DFT results

H-LaBO3 (P21/m, monoclinic), +2% [001] uniaxial strain
functional: DFT-PBEsol
hole eff. mass (directional harmonic avg.): 1.412 m_0

Ti2Sn (P63/mmc, hexagonal)
functional: revPBE
remark: doubtful
density of states within about 0.2 eV of the Fermi energy: 0.534 states/eV per atom

cubic Na3SbSe4
functional: PET-OMAD-S (machine-learned potential)
atomic volume: 25.4 A^3/atom
experimental value: volume = 26.38 Å³/atom (diffraction)

L10 AuCu, P = 4.5 GPa
functional: WC
density of states within about 0.2 eV of the Fermi energy: 0.304 states/eV per atom
mean magnitude of the group velocity on the Fermi surface: 10.78 10⁵ m/s

2H delafossite CuInO2, +1% [0001] uniaxial strain
functional: DFT-PBEsol
lowest zone-center optical phonon frequency (negative if imaginary): 38.32 cm-1

Ca2LaCP (P4mm, tetragonal), ε_biax = -1.5% in the (001) plane
functional: PET-OMAD-S (machine-learned potential)
strain energy: 2.325 meV atom⁻¹
average in-plane stress (σxx + σyy)/2 (tensile > 0): -1.025 GPa

Hf2TiSnS8, two-dimensional (2D) nanosheet, +3.2% equibiaxial in-plane strain
functional: DFT-PBE
calculated VBM–CBM gap: 0.71 eV

WMoTe4 (P-6m2, hexagonal)
functional: rev-vdW-DF2
atomic volume: 25.4 A^3/atom

TiS (P-6m2, hexagonal), +1% [0001] uniaxial strain
functional: GFN1-xTB (tight binding)
remark: without LO-TO splitting
highest Γ-point phonon frequency: 285 cm-1

NiAgRu2 (P4mm, tetragonal)
functional: DFT-PBE
density of states within about 0.2 eV of the Fermi energy: 1.154 states/eV per atom
mean magnitude of the group velocity on the Fermi surface: 3.174 10⁵ m/s
orientationally averaged unscreened plasma frequency: 5.574 eV
intraband plasma energy for polarisation parallel to the basal plane: 6.149 eV
Drude plasma energy ħω_p along the c axis: 4.195 eV
product of resistivity and electron mean free path, averaged over directions: 6.783 10⁻¹⁶ Ω m²

InAlPSb (R3m, rhombohedral)
functional: DFT-r2SCAN
calculated VBM–CBM gap: 0.40 eV

BaSnO2Te (P4/mmm)
functional: DFT-PBEsol
remark: doubtful
density of states within about 0.2 eV of the Fermi energy: 0.257 states/eV per atom

GeSn2C2 (Imm2, orthorhombic), P = 1.5 GPa
functional: rev-vdW-DF2
remark: doubtful: the average over energy may be far from the value at the Fermi level itself, and can even change the other way
density of states within about 0.2 eV of the Fermi energy: 0.301 states/eV per atom

NaSbO3 (P4/mbm, tetragonal)
functional: MACE-MPA-0+D3(BJ) (machine-learned potential)
atomic volume: 11.7 A^3/atom
experimental value: NaSbO3 (R-3): volume = 12.92 Å³/atom (diffraction)

HfZrTi2Ge4Si4 (C222, orthorhombic), +1.5% [010] uniaxial strain
functional: optB88-vdW
density of states within about 0.4 eV of the Fermi energy: 0.379 states/eV per atom

Fe7Co5Ni2 (P2/m, monoclinic), +1% [001] uniaxial strain
functional: MACE-MPA-0 (machine-learned potential)
strain energy: 0.451 meV atom⁻¹
axial stress under uniaxial loading (tensile positive): 1.206 GPa

AuGaAsCl (I212121, orthorhombic)
functional: DFT-PBE
lowest zone-center optical phonon frequency (negative if imaginary): 31.24 cm-1

SbBiSeTe2, two-dimensional (2D) nanosheet
functional: DFT-r2SCAN
remark: doubtful
ionisation energy: 5.39 eV

GaAlPSb (Pmm2, orthorhombic), ε_biax = -1% in the (010) plane
functional: DFT-r2SCAN
lowest zone-center optical phonon frequency (negative if imaginary): 81.80 cm-1

MgHgSe2 (P3m1)
functional: DFT (LDA)
elastic stiffness constant C33: 79.54 GPa
elastic stiffness constant C44: 11.71 GPa

Ni3Cu3In2 (R-3m, rhombohedral)
functional: DFT-PBE
E_form: -0.01 eV per atom

NiCO3 (R-3c), +2% uniaxial strain along [11-20]
functional: DFT-r2SCAN
cell length a: 4.602 angstrom
unit-cell edge length c: 14.52 angstrom
volumetric mass density: 4.387 g/cm³
mean nearest-neighbor separation: 1.445 angstrom
distance from oxygen to the closest atom in its first coordination shell: 1.291 angstrom
longest O–neighbour distance in the first coordination sphere: 1.292 angstrom
experimental value: unstrained NiCO3 (calcite type, R-3c): a = 4.598, c = 14.723 Å (299 K, X-ray diffraction); unstrained NiCO3 (gaspeite, R-3c): density = 4.388 g/cm³

SiGe5N8 (Pm, monoclinic), +1.6% [010] uniaxial strain
functional: DFT-PBE
atomic volume: 12.4 A^3/atom

CoNiGeSi (Pmn21, orthorhombic)
functional: MACE-MPA-0 (machine-learned potential)
E_form: -0.40 eV per atom